Computed values

crystal; symmetry; case; theory; remark; work function [eV]; experimental value
rock-salt HfN; Fm-3m; (001) surface, 11.2 Å film; GGA-PBE; -; 2.19; HfN (Fm-3m): work function 3.7 eV
CoRuAl2; P4/mmm; (110) surface, 10.3 Å film; RPBE; -; 4.66; -
YGa2; -; (11-20) film, about 8 Å thick, with Li for the outermost Ga; GGA-PBE; -; 3.44; -
hexagonal FeTe; P63/mmc; (11-20)-oriented surface, 4.0 Å film; r²SCAN; doubtful; 4.71; FeTe (P4/nmm): work function 4.43 eV (film, 10 layers, (001) face, UPS)
RuAl2; I4/mmm; (110)-oriented surface, 13.4 Å film; LDA; -; 4.47; -
rock-salt TiC; Fm-3m; (110)-oriented surface, 7.7 Å film; GGA-PBE; -; 4.07; work function 3.7 eV ((110) face)
Cu3Au-type VPt3; -; (111)-oriented surface, 6.8 Å film; GGA-PBEsol; -; 5.35; -
Li2AgSn; Fm-3m; (110)-oriented surface, 8.9 Å film; revPBE; -; 3.45; -